First-principles data

Formula  Space group  Case  Functional  Result  measured
K3NaSe2O8  P-3m1  on the lattice of K3NaS2O8  HSE06@PBE  computed smallest direct gap 6.186 eV  -
AlCu  R-3m  +1% uniaxial strain along [0001]  PET-OMAD-S (machine-learned potential)  volume 13 Å³ per atom  unstrained AlCu (C2/m): volume 14.03 Å³/atom (diffraction)
4H-GeC  P63mc  started as P63mc  GW (G₀W₀@PBEsol)  computed smallest direct gap 4.108 eV  -
CoNi2Pd  Cmmm  -  DFT-PBE  energy of formation 0.1 eV per atom  -
ordered CdS0.75Te0.25  R-3m  -  PET-OMAD-S (machine-learned potential)  energy of formation -0.4 eV per atom  -
δ-TaN  Fm-3m  -  DFT-PBE  volume 11 Å³ per atom  TaN (P6/mmm): volume 11.31 Å³/atom (diffraction)
SbInSeTe2  R3m  -  DFT (LDA)  energy of formation -0.3 eV per atom  -
lithium gallium selenide (LiGaSe2)  P-4m2  Pm order with 67% unlike pairs  DFT-HSE06  computed band gap 2.4 eV  LiGaSe2 (Pna21): band gap 3.34 eV (single crystal, 298 K)